Calculations on IrCo2Ni (space group P21/m) with GGA-PBE yield a mean density of states in a window of roughly ±0.2 eV centred on EF of 1.250 states/eV per atom, a DOS spin polarization near EF of -21.53 % and a highest spin magnetic moment among all atomic sites of 1.686 Bohr magnetons.
With WC, we obtain for L12 PtNi3 (space group Pm-3m) a mean density of states in a window of roughly ±0.2 eV centred on EF of 1.647 states/eV per atom, a mean carrier speed at the Fermi energy of 2.520 10⁵ m/s, a DOS spin polarization near EF of -66.00 % and a highest spin magnetic moment among all atomic sites of 0.739 Bohr magnetons.
As measured, CuMnAs (Pnma) has an ordered moment of 4.3 μB (for Mn, give or take 0.2, at 6 K, by neutron diffraction, on a single crystal of Cu₀.₉₈Mn₀.₉₆As). With GGA-PBEsol, we obtain for CuMnAs (space group Pmm2) (+1% biaxial strain in the (001) plane) a mean density of states in a window of roughly ±0.2 eV centred on EF of 0.616 states/eV per atom, a DOS spin polarization near EF of 11.84 %, a highest spin magnetic moment among all atomic sites of 3.287 Bohr magnetons, a total energy per atom referenced to zero strain of 1.339 meV per atom and a half-trace of the in-plane stress tensor (compression negative) of 1.790 GPa.
Calculations on MnFeNi6 (space group P4/mmm) ((001) biaxial strain, ε = +0.8%) with GGA-PBE yield a mean density of states in a window of roughly ±0.2 eV centred on EF of 0.717 states/eV per atom, a DOS spin polarization near EF of -44.05 %, a highest spin magnetic moment among all atomic sites of 3.358 Bohr magnetons, a total energy per atom referenced to zero strain of 1.102 meV per atom and a half-trace of the in-plane stress tensor (compression negative) of 1.913 GPa.
Calculations on WTa2 (space group P-3m1) with GGA-PBE yield a mean density of states in a window of roughly ±0.2 eV centred on EF of 1.104 states/eV per atom.
Calculations on WMoN2Br2 (space group P-6m2) (fixed WMoN2Cl2 cell) with PBE+D3(BJ) yield a mean density of states in a window of roughly ±0.2 eV centred on EF of 0.639 states/eV per atom.
Calculations on InGaAsSb (space group P3m1) (-1% biaxial strain in the (0001) plane) with GGA-PBE yield a mean density of states in a window of roughly ±0.2 eV centred on EF of 0.124 states/eV per atom, a total energy per atom referenced to zero strain of 1.858 meV per atom and a half-trace of the in-plane stress tensor (compression negative) of -0.952 GPa.
With r²SCAN, we obtain for CoPtNi2Si4 (space group Pm) a mean density of states in a window of roughly ±0.2 eV centred on EF of 0.249 states/eV per atom.
With LDA, we obtain for MoW2N3 (space group I4/mmm) (at 4 GPa) a mean density of states in a window of roughly ±0.2 eV centred on EF of 0.306 states/eV per atom.
With GGA-PBEsol, we obtain for PtAuGe2 (space group Pnnm) (fixed PtCuGe2 cell) a mean density of states in a window of roughly ±0.2 eV centred on EF of 0.385 states/eV per atom.
Calculations on La2CH (space group R-3m) with PBE+D3(BJ) yield a mean density of states in a window of roughly ±0.2 eV centred on EF of 0.420 states/eV per atom and a mean carrier speed at the Fermi energy of 4.361 10⁵ m/s.
With LAK, we obtain for LaRh2As2 (space group P4/nmm) a mean density of states in a window of roughly ±0.2 eV centred on EF of 0.605 states/eV per atom.
Calculations on ZrTiSi2 (space group P21/m) (-4.5% biaxial strain in the (100) plane, other dimensions held) with GGA-PBE yield a mean density of states in a window of roughly ±0.2 eV centred on EF of 0.291 states/eV per atom.
Calculations on ZrTaN2 (space group P-6m2) with LDA yield a mean density of states in a window of roughly ±0.2 eV centred on EF of 0.352 states/eV per atom and a mean carrier speed at the Fermi energy of 4.617 10⁵ m/s.
With optB88-vdW, we obtain for HfWN2 (space group P-6m2) a mean density of states in a window of roughly ±0.2 eV centred on EF of 0.272 states/eV per atom and a mean carrier speed at the Fermi energy of 2.617 10⁵ m/s.
With GGA-PBEsol, we obtain for carborundum (SiC) (space group Cm) (+1.6% uniaxial strain parallel to [010]) a mean density of states in a window of roughly ±0.2 eV centred on EF of 0.205 states/eV per atom, a total energy per atom referenced to zero strain of 1.763 meV per atom and a longitudinal stress in uniaxial tension (+) or compression (−) of 3.766 GPa.
Calculations on VTaO4 (space group Cmmm) (+2.4% uniaxial strain parallel to [001]) with r²SCAN (remark: doubtful: the average over energy may be far from the value at the Fermi level itself, and can even change the other way) yield a mean density of states in a window of roughly ±0.2 eV centred on EF of 0.271 states/eV per atom.
With SCAN, we obtain for Ti3Co3Ge2Si (space group P-6) ((0001) biaxial strain, ε = -1%) a mean density of states in a window of roughly ±0.2 eV centred on EF of 0.629 states/eV per atom.
With r²SCAN, we obtain for Co2ZrSi2 (space group I4/mmm) a mean density of states in a window of roughly ±0.2 eV centred on EF of 0.431 states/eV per atom.
Calculations on LuTe2 (space group P4/nmm) with r2SCAN+D4 yield a mean density of states in a window of roughly ±0.2 eV centred on EF of 0.149 states/eV per atom.
With PBE+D3(BJ), we obtain for black arsenic (+1.5% uniaxial strain parallel to [001]) a mean density of states in a window of roughly ±0.2 eV centred on EF of 0.073 states/eV per atom, a total energy per atom referenced to zero strain of 0.368 meV per atom and a longitudinal stress in uniaxial tension (+) or compression (−) of 0.386 GPa.
With GGA-PBEsol, we obtain for Ba2TiVS6 (space group P-3m1) ((0001) biaxial strain, ε = +1.5%) (remark: doubtful) a mean density of states in a window of roughly ±0.2 eV centred on EF of 0.344 states/eV per atom.
With r²SCAN, we obtain for WMo2 (space group P-3m1) (-0.5% biaxial strain in the (0001) plane) a mean density of states in a window of roughly ±0.2 eV centred on EF of 0.498 states/eV per atom, a mean carrier speed at the Fermi energy of 8.088 10⁵ m/s, a total energy per atom referenced to zero strain of 1.451 meV per atom and a half-trace of the in-plane stress tensor (compression negative) of -2.444 GPa.
Calculations on B2 TmMg (space group Pm-3m) with RPBE yield a mean density of states in a window of roughly ±0.2 eV centred on EF of 3.982 states/eV per atom, a mean carrier speed at the Fermi energy of 0.928 10⁵ m/s, a DOS spin polarization near EF of -76.48 % and a highest spin magnetic moment among all atomic sites of 1.570 Bohr magnetons.
Calculations on CuZnS2 (space group P3m1) with r²SCAN yield a mean density of states in a window of roughly ±0.2 eV centred on EF of 0.465 states/eV per atom and a mean carrier speed at the Fermi energy of 3.958 10⁵ m/s.
Experiment gives NiAl (Pm-3m) a shear modulus of 70 GPa (single crystal, aggregate average of measured single-crystal constants). Experiment gives unstrained NiAl (Pm-3m) a Young's modulus of 193 GPa (polycrystal, 295 K). Experiment gives unstrained NiAl (B2, Pm-3m) a C12 of 143.2 GPa and a C44 of 112.1 GPa. Experiment gives unstrained NiAl (Pm-3m) a C11 of 204.6 GPa (single crystal). With LDA, we obtain for β-nickel monoaluminide (fixed RuAl cell) a mean density of states in a window of roughly ±0.2 eV centred on EF of 0.444 states/eV per atom, a G_VRH of 53.64 GPa, a polycrystalline Young's modulus (Hill) of 136.6 GPa, an elastic tensor component C11 of 137.2 GPa, an elastic tensor component C12 of 81.95 GPa and an elastic tensor component C44 of 83.48 GPa.
Experimentally, Mn2As (tetragonal, P4/nmm) has an ordered moment of 3.5 μB (for Mn, 290 K, Mn II site). With GGA-PBE, we obtain for Mn2As (space group P4/nmm) (spins alternating (110) planes) a mean density of states in a window of roughly ±0.2 eV centred on EF of 0.658 states/eV per atom, a DOS spin polarization near EF of 32.23 % and a highest spin magnetic moment among all atomic sites of 2.924 Bohr magnetons.
Calculations on ThInTe (space group P4/nmm) (fixed ThBiTe cell) with GGA-PBEsol yield a mean density of states in a window of roughly ±0.2 eV centred on EF of 0.586 states/eV per atom, a G_VRH of 30.39 GPa, a polycrystalline Young's modulus (Hill) of 77.08 GPa, an elastic tensor component C11 of 89.17 GPa, an elastic tensor component C12 of 53.93 GPa and an elastic tensor component C13 of 35.76 GPa.
With RPBE, we obtain for Ir2Pd (space group I4/mmm) (-1.5% uniaxial strain along [001]) a mean density of states in a window of roughly ±0.2 eV centred on EF of 1.292 states/eV per atom.
With GGA-PBEsol, we obtain for LaAgPb5 (space group P4/mmm) ((001) biaxial strain, ε = -0.75%) a mean density of states in a window of roughly ±0.2 eV centred on EF of 0.458 states/eV per atom and a half-trace of the in-plane stress tensor (compression negative) of -0.281 GPa.
Calculations on Pb3SiGe4 (space group P3m1) (fixed Sn3SiGe4 cell) with r²SCAN yield a mean density of states in a window of roughly ±0.2 eV centred on EF of 0.091 states/eV per atom.
Calculations on Co2Ni5 (space group Immm) (+2% uniaxial strain along [100], other dimensions held) with GGA-PBEsol yield a mean density of states in a window of roughly ±0.2 eV centred on EF of 1.319 states/eV per atom, a DOS spin polarization near EF of -75.18 %, a highest spin magnetic moment among all atomic sites of 1.661 Bohr magnetons, a total energy per atom referenced to zero strain of 5.022 meV per atom and a longitudinal stress in uniaxial tension (+) or compression (−) of 7.662 GPa.